When ZnAl2O4 (Fd-3m) is measured, the volume is 9.44 Å³/atom (diffraction). PBEsol gives gahnite (zinc aluminate) an average volume per atom of 9 Å3/atom.
PBE+D3(BJ) gives a zinc dopant on a gallium site (Zn_Ga) (site 4 of 8) in Ga2SeS (P3m1, trigonal) (x_Zn = 4.17%) (remark: doubtful) a net magnetic moment of the simulation cell (spin only) of 0.124 μ_B and a largest on-site spin moment of 0.013 μ_B.
rev-vdW-DF2 predicts that P substituting for S (site 2 of 2) in Ge4S2SeTe (Pm) (12.5% P) has a computed maximum gap around the Fermi energy of 0.270 eV and a computed energy of the lowest unoccupied state relative to the highest occupied state of 0.000 eV.
PBEsol gives the (11-20) InGaAsSb surface (P3m1, trigonal) (6.5 Å thick) a CBM depth below vacuum of 4.4 eV.